Computed values

Task: estimate the rev-vdW-DF2 result for a film, in (10-10) orientation, of Zn (around 11 angstroms thick, outermost zinc swapped out for indium).
Answer: E_vac − EF 3.9 eV

Q: What does rev-vdW-DF2 give for the (110) facet of orthorhombic MoB4 (space group Immm) (5.1 Å slab)?
A: The E_vac − EF is 5.1 eV.

Task: estimate the r2SCAN+rVV10 result for a film, in (100) orientation, of RuB2 (around 7 angstroms thick, outermost ruthenium swapped out for iridium).
Answer: E_vac − EF 5.3 eV

Q: What does optB86b-vdW give for a film, in (111) orientation, of TiH2 (around 8 angstroms thick, outermost hydrogen swapped out for iodine)?
A: The E_vac − EF is 3.0 eV.

Q: What does SCAN give for the P_Se defect (site 3 of 3) in a sheet of Sb4Se3Te3 (on 1 of 6 sublattice sites) (remark: doubtful)?
A: The E_vac − EF is 5.1 eV.

Task: estimate the GGA-PBEsol result for the (001) facet of body-centered tetragonal In (11.3 Å slab).
Answer: E_vac − EF 4.1 eV
Experiment gives In (I4/mmm) a work function of 4.12 eV.

Task: estimate the GGA-PBEsol result for the (001) facet of monoclinic Ga2PAs (space group C2/m) (13.4 Å slab).
Answer: E_vac − EF 4.5 eV

Task: estimate the GGA-PBE result for the Bi_Se defect (next to 2 Hf and 1 Ta) in a sheet of HfTaSe4 (Bi doping level: 4.17%) (remark: doubtful).
Answer: E_vac − EF 4.9 eV

Task: estimate the LDA result for a sheet of NbSe2 (space group P63/mmc) (2 layers).
Answer: E_vac − EF 5.8 eV
Experiment gives NbSe2 (P63/mmc) a work function of 5.9 eV.

Task: estimate the PBE+D3(BJ) result for a nanosheet of monoclinic HfNbS4 (space group P2/m) (layer count 2).
Answer: E_vac − EF 5.4 eV

Task: estimate the GGA-PBE result for the (100) facet of orthorhombic CoCuAl2 (space group Pmn21) (8.2 Å slab).
Answer: E_vac − EF 4.6 eV

Task: estimate the HSE result for Bi substituting for Se in a sheet of WSSe (25% Bi) (remark: doubtful).
Answer: E_vac − EF 4.5 eV

Q: What does GGA-PBEsol give for the Sb_Te defect in a sheet of CuTe (on 1 of 16 sublattice sites)?
A: The E_vac − EF is 4.5 eV.

Task: estimate the GGA-PBEsol result for the (10-11) facet of rhombohedral GeSb2Te4 (space group R-3m) (11.3 Å slab).
Answer: E_vac − EF 4.8 eV

Task: estimate the PBE+D3(BJ) result for the (100) facet of tetragonal Ga2S2Te (space group I41md) (10.8 Å slab) (remark: doubtful: the cell's symmetry or starting geometry may have kept it from a lower structure).
Answer: E_vac − EF 5.3 eV

Q: What does GGA-PBEsol give for a film, in (110) orientation, of NiAl (roughly 8 angstroms thick)?
A: The E_vac − EF is 4.8 eV.